Crystal & Space group & System & experiment & Functional & Remark & Result \\
\hline
CeNO$_4$ & Cmcm & - & - & DFT-PBE & - & net moment 0.17 μB/atom \\
Ti3NiSi4 & Pm & -1% biaxial strain in the (001) plane & - & DFT-PBEsol & - & longest distance from Ti to its first shell of neighbours 2.902 Å; strain normal to the (001) plane 1.956 % \\
GeSi$_3$O$_8$ & C2 & - & - & DFT-PBEsol & - & energy of formation -2.48 eV/atom \\
VWO5 & Pmma & - & - & DFT-PBE & - & largest spin moment on one atom 0.843 μB \\
InB$_2$N$_2$Sb & P3m1 & - & - & rev-vdW-DF2 & - & computed band gap 0.00 eV \\
Ta$_3$VC$_4$ & Pmmm & - & - & DFT (LDA) & - & volume 10.3 Å³/atom \\
LiIO3 & P63 & +2% biaxial strain in the (0001) plane, other dimensions held & unstrained LiIO3 (P63): highest zone-centre phonon 848 cm⁻¹ (single crystal, E1 polar mode, Raman) & DFT-PBE & without LO-TO splitting & top optical phonon 765 cm-1 \\
AgHg$_2$GaO$_4$ & P2/m & - & - & DFT-PBEsol & - & energy of formation -0.72 eV/atom \\
WMo3 & P2/m & -3% biaxial strain in the (001) plane & - & PW91 & - & density of states within about 0.2 eV of the Fermi level 0.591 states/eV per atom \\
VFeS2F2 & Pmm2 & at 8 GPa & - & SCAN & - & net moment 0.50 μB/atom \\
γ-germanium nitride & - & - & - & PET-OMat-S (machine-learned potential) & - & volume 10.2 Å³/atom \\
HfTi$_2$Si$_2$ & I4/mmm & -2.4% (110) biaxial strain & - & DFT-PBE & - & density of states within about 0.2 eV of the Fermi level 0.691 states/eV per atom; energy relative to the unstrained cell 18.06 meV/atom; mean in-plane stress, positive in tension -7.358 GPa \\
ZrSnHf2Si4O16 & Immm & -2.4% biaxial strain in the (001) plane & - & r2SCAN+D3(BJ)-ATM & - & computed band gap 2.98 eV \\
YScAl$_2$O$_6$ & P$\bar{3}$m1 & - & - & MACE-MPA-0 (machine-learned potential) & without LO-TO splitting & top optical phonon 790 cm-1 \\
BaCdF$_4$ & P4/mmm & - & - & PBE+SOC & - & mean electron mass 0.51 m_e \\
In$_3$Ga & Cmmm & at 4 gigapascals & - & DFT (LDA) & doubtful & mean Fermi velocity 11.45 10⁵ m/s \\
high quartz (silica) & - & -2% (11$\bar{2}$0) biaxial strain & unstrained SiO2 (P6222): volume 13.23 Å³/atom (diffraction) & DFT (r2SCAN) & - & volume 13.4 Å³/atom \\
YScAlN3 & Amm2 & - & - & PET-OMat-S (machine-learned potential) & - & energy of formation -1.41 eV/atom \\
Ti$_4$PdPt$_3$Si$_4$ & P$\bar{4}$3m & - & - & DFT-PBEsol & - & energy of formation -0.92 eV/atom \\
CdZnGe$_2$O$_6$ & R3 & - & - & SevenNet-l3i5 (machine-learned potential) & - & shear modulus (Hill average) 41.34 GPa; Young's modulus (Hill average) 110.2 GPa; elastic constant C11 267.9 GPa; elastic constant C12 121.3 GPa; elastic constant C13 45.31 GPa; elastic constant C33 129.9 GPa \\
BaPbSn2O6 & P4/mmm & - & - & DFT (r2SCAN) & - & energy of formation -2.04 eV/atom \\
zinc-blende beryllium selenide & - & - & - & r2SCAN+D4 & - & shear modulus (Hill average) 57.17 GPa; Young's modulus (Hill average) 139.1 GPa; elastic constant C11 136.4 GPa; elastic constant C12 54.33 GPa; elastic constant C44 71.40 GPa \\
Nb$_3$VSe$_6$ & P6$_3$22 & +0.75% strain applied along the [1$\bar{1}$00] axis & - & DFT-PBEsol & - & volume 19.4 Å³/atom \\
Cd$_4$PTe$_2$Br & Pmm2 & - & - & PET-OMat-S+D3(BJ) (machine-learned potential) & - & bulk modulus 32 GPa \\